Calculated properties

According to DFT (LDA), Ru3ZnSiGe (I4/mmm) (remark: doubtful: it includes the strain energy of another functional's geometry) has a formation enthalpy of -0.3 eV per atom.

At the DFT-PBEsol level, Hf2S5SeZr (Cm, No. 8) shows a bulk modulus of 48 GPa.

According to DFT-HSE06, CaLa2Hg3 (P4/mmm) has a softest optical mode frequency at q = 0 (negative if unstable) of 42.22 cm⁻¹.

According to DFT-r2SCAN, chalcopyrite-type zinc silicon diphosphide (under uniaxial strain of -0.8% in the [100] direction) has a lattice constant c of 10.48 Å, a D_calc of 3.431 g cm⁻³, a ⟨dNN⟩ of 2.278 Å, a shortest Zn–X distance (X in the first shell) of 2.357 Å, a maximum first-shell bond length around zinc of 2.358 Å and a strain averaged over the two transverse directions of 0.243 %. When unstrained ZnSiP2 (I-42d) is measured, the density is 3.39 g/cm³ (X-ray). When unstrained ZnSiP2 (chalcopyrite, I-42d) is measured, a = 5.4, c = 10.441 Å (298 K).

According to DFT-r2SCAN, AuSn (Cmcm, No. 63) has an electronic density of states near the Fermi level (within about 0.2 eV) of 0.430 states/eV per atom, an average electron speed at the Fermi level of 10.92 10⁵ m/s, a direction-averaged Drude plasma frequency of 8.863 eV, a product of resistivity and electron mean free path, averaged over directions of 8.151 10⁻¹⁶ Ω m² and an energy difference ΔE with respect to the P63/mmc phase of 50.82 meV/atom.

At the DFT-PBEsol level, IrSiTa (F-43m, No. 216) shows a formation enthalpy of -0.7 eV per atom.

According to r2SCAN+rVV10, GeSbScTe4 (R3m, No. 160) (-1.5% equibiaxial strain in (0001)) has a cell parameter a of 4.110 Å, a lattice constant c of 42.59 Å, a D_calc of 5.995 g cm⁻³, a ⟨dNN⟩ of 2.880 Å, a shortest Ge–X distance (X in the first shell) of 2.793 Å and a maximum first-shell bond length around germanium of 2.793 Å.

At the DFT-r2SCAN level, indium orthoniobate (Pnc2, No. 30) (-1.2% equibiaxial strain in (001)) shows an εs of 18.

According to DFT-PBEsol, Ti2ZnZr (P4mm, No. 99) has a C13 of 104.8 GPa, a C33 of 140.6 GPa, a C44 of 75.50 GPa, a direction-averaged Drude plasma frequency of 3.848 eV, an unscreened plasma energy in the basal plane of 4.146 eV and a Drude plasma energy ħω_p along the c axis of 3.168 eV.

At the rVV10 level, stibnite-type bismuth sulphide shows a formation enthalpy of -0.5 eV per atom. As measured, Bi2S3 (Pnma) has a formation enthalpy of -143 kJ/mol.

According to evGW0@PBEsol, m-hafnium(IV) oxide (under uniaxial strain of +3% in the [001] direction) has a calculated bandgap energy of 6.1 eV. Measurements on unstrained HfO2 (monoclinic, P21/c) find a band gap of 5.7 eV.

According to DFT-HSE06, AgCu3Ni (Imm2, No. 44) (+1.5% equibiaxial strain in (001)) has a cell volume per atom of 13 Å^3/atom.

At the rVV10 level, germanium(II) sulfide (R-3m, No. 166) shows a cell volume per atom of 23 Å^3/atom. Experimentally, GeS (Pnma) has a volume of 20.48 Å³/atom (diffraction).

At the rVV10 level, GeS4Si3V4 (I-42m, No. 121) shows a formation enthalpy of -0.5 eV per atom.

At the DFT (LDA) level, Al3AsBP3 (Pmm2, No. 25) (remark: without LO-TO splitting) shows a maximum zone-center phonon frequency (no LO-TO splitting) of 626 cm⁻¹.

At the DFT-PBEsol level, beta-elemental tin (I41/amd, No. 141) (remark: without LO-TO splitting) shows a maximum zone-center phonon frequency (no LO-TO splitting) of 132 cm⁻¹. Experiment gives it a highest zone-centre phonon of 132.5 cm⁻¹ (β-Sn, Γ5 mode, neutron scattering).

At the DFT-r2SCAN level, FeO3Ti (Amm2, No. 38) (remark: doubtful: the run may have ended in a false, metastable or unconverged electronic or spin state) shows an electronic density of states near the Fermi level (within about 0.2 eV) of 0.369 states/eV per atom and a spin polarisation near the Fermi level of -98.04 %.

At the DFT-r2SCAN level, ceria (ceric oxide) (Fm-3m, No. 225) (applied [001]–[110] shear of +1.5%) shows a ⟨dNN⟩ of 2.339 Å, a shortest Ce–X distance (X in the first shell) of 2.339 Å and a maximum first-shell bond length around cerium of 2.370 Å.

According to PET-MAD-S 1.6 (machine-learned potential), RbK4F5 (C2/m) has a Hill-averaged shear modulus GH of 18.72 GPa, a Young's modulus (Voigt–Reuss–Hill average) of 47.53 GPa, a νH of 0.270, a polycrystalline longitudinal elastic wave velocity vl of 4.548 km s⁻¹, a polycrystalline shear wave velocity of 2.554 km s⁻¹ and a θD from the mean sound velocity of 314.4 K.

At the MACE-MPA-0 (machine-learned potential) level, GeLaMgPd2 (I-4m2, No. 119) (remark: without LO-TO splitting) shows a maximum zone-center phonon frequency (no LO-TO splitting) of 244 cm⁻¹.

At the optB88-vdW level, AgNi7 (Fm-3m, No. 225) shows a formation enthalpy of 0.1 eV per atom.

According to BEEF-vdW, Se6SnTaTi (P3m1, No. 156) has an electronic density of states near the Fermi level (within about 0.2 eV) of 0.382 states/eV per atom.

At the RPA@r2SCAN level, FHOZn (Pmn21, No. 31) shows a formation enthalpy of -1.8 eV per atom.

At the DFT-HSE06 level, tetragonal perovskite lead(II) titanate (under uniaxial strain of -3.6% in the [100] direction) shows a calculated smallest valence-to-conduction band gap at the same k-point of 3.689 eV.

According to SevenNet-l3i5 (machine-learned potential), Ti2FeIr2PdAl2 (P-4m2) (+2% biaxial strain in the (001) plane, other dimensions held) has an energy relative to the unstrained structure of 13.08 meV/atom and an avg. in-plane stress (+ = tension) of 6.998 GPa.

According to SG4, TiMo (I4/mmm) (on the lattice of TiNb) has an electronic density of states near the Fermi level (within about 0.2 eV) of 1.478 states/eV per atom.

At the DFT-HSE06 level, Ag2ZnSiO4 (I-42m) shows a cell volume per atom of 13 Å^3/atom. In experiments on Ag2ZnSiO4 (Pc), the volume is 12.98 Å³/atom (diffraction).

At the r2SCAN+D4 level, Cu4KO4Rb3 (Imm2, No. 44) shows a formation enthalpy of -1.0 eV per atom.

According to GAM, AlHBr (Immm) (remark: doubtful: it relaxed to a cell whose proportions differ from the given one's by over 8%) has a cell volume per atom of 31 Å^3/atom.

At the r2SCAN-L level, Al2InMn (I4/mmm, No. 139) shows an electronic density of states near the Fermi level (within about 0.2 eV) of 0.376 states/eV per atom, an average electron speed at the Fermi level of 3.832 10⁵ m/s, a spin polarisation near the Fermi level of 46.88 % and a largest on-site spin moment of 2.376 Bohr magnetons.

At the DFT-HSE06 level, MgBePH (P3m1) shows a softest optical mode frequency at q = 0 (negative if unstable) of 166.8 cm⁻¹.

According to DFT-r2SCAN, ordered Sn0.5Ge0.25Si0.25 (P-4m2, No. 115) has a cell parameter a of 4.296 Å, a lattice constant c of 6.052 Å, a D_calc of 5.026 g cm⁻³, a ⟨dNN⟩ of 2.620 Å, a shortest Ge–X distance (X in the first shell) of 2.643 Å and a maximum first-shell bond length around germanium of 2.643 Å.